| crystal | space group | system | experimental value | method | remark | magnetic moment [μB/atom] |
|---|---|---|---|---|---|---|
| monoclinic CuC4N2H4Cl2 | C2/m | - | - | r²SCANh | - | 0.08 |
| tetragonal Co2Al3 intermetallic | I4/mmm | - | - | LDA | - | 0.12 |
| W3Co | Pm-3n | - | - | r²SCAN+rVV10 | - | 0.57 |
| tetragonal GdTeSe2O | P4/nmm | - | - | LDA (VWN) | - | 1.40 |
| hexagonal TaMoCo6 intermetallic | P-6m2 | on the lattice of TaMoRh6 | - | SCAN | doubtful | 0.64 |
| MgCo5 | P-62m | - | - | HSE06 | - | 1.59 |
| trigonal Ti2Ru intermetallic | P-3m1 | - | - | PBEsol+SOC | - | 0.29 |
| θ-manganese mononitride | I4/mmm | +0.8% biaxial strain in the (001) plane | - | HSE06 | - | 0.00 |
| L10 CoPt | P4/mmm | +2.4% uniaxial strain along [110] | unstrained CoPt (P4/mmm): net moment 1.2 μB/atom | r²SCAN+SOC | - | 1.21 |
| cubic Co4Ti3Al intermetallic | Im-3m | - | - | r2SCAN | - | 0.36 |
| rhombohedral chromium(III) selenide | R-3c | - | - | rSCAN | - | 1.20 |
| tetragonal Ta5Fe intermetallic | P4/mmm | - | - | HSE12s | doubtful: it relaxed to a cell whose proportions differ from the given one's by over 8% | 0.42 |
| tetragonal Sr2Fe2OS2H2 | I4/mmm | on the lattice of Sr2Fe2OS2F2 | - | HSE06 | - | 0.89 |
| orthorhombic zirconium titanium lead oxide (Zr3TiPb2O4) | Amm2 | - | - | HSE06 | - | 0.18 |
| hexagonal manganese germanide (Mn2Ge) | P6_3/mmc | +4.5% shear strain between [0001] and [11-20] | - | PBEsol+SOC | - | 1.78 |
| trigonal RuCo3Ni2 intermetallic | P3m1 | - | - | HSE06 | - | 1.51 |